Computed values

CuO (Cmce) by LDA → calculated energy band gap 0.0 eV
TiMo2SnS8 (C2/m, #12), under uniaxial strain of +2.25% in the [100] direction, other dimensions fixed by GFN1-xTB (tight binding) (remark: doubtful: it relaxed to a cell whose proportions differ from the given one's by over 8%) → calculated energy band gap 0.0 eV
MgGeTi2O6 (R3, #146), biaxially strained by +3% in the (11-20) plane, cell otherwise fixed by PBEsol → calculated energy band gap 1.7 eV
Ta2O5 (Pmm2, #25), -1.2% [010] uniaxial strain by HSEsol → calculated energy band gap 3.5 eV [experimental value: unstrained Ta2O5 (phase not stated): band gap 4.2 eV (300 K)]
Mg4GeSiO8 (P3m1), +0.8% uniaxial strain along [0001] by WC → calculated energy band gap 3.9 eV
Ga3AlO6 (Cm, #8), under uniaxial strain of +2% in the [010] direction, other dimensions fixed by HSE06@PBE (remark: doubtful: the step to a band edge, which was taken from another method's bands, may not hold here) → calculated energy band gap 4.3 eV [experimental value: Al0.5Ga1.5O3 (alloy, monoclinic beta, C2/m): band gap 5.15 eV (film, XPS energy loss onset)]
BaPbZr2O6 (Pmm2, #25) by PBE → calculated energy band gap 3.4 eV
Ag4SiCO6 (C2, #5) by HSE03 → calculated energy band gap 1.9 eV
ZnS (P3m1, #156), +1.2% equibiaxial strain in (0001) by rSCAN → calculated energy band gap 2.4 eV [experimental value: unstrained ZnS (β, F-43m): band gap 3.54 eV (300 K)]
BSb (P4/nmm, #129) by rev-vdW-DF2 → calculated energy band gap 0.0 eV
SrCeNiO4 (I4mm, #107) by PBE → calculated energy band gap 0.0 eV
Cd3Zn3S4Se2 (P3m1, #156) by HSE06@PBE → calculated energy band gap 1.5 eV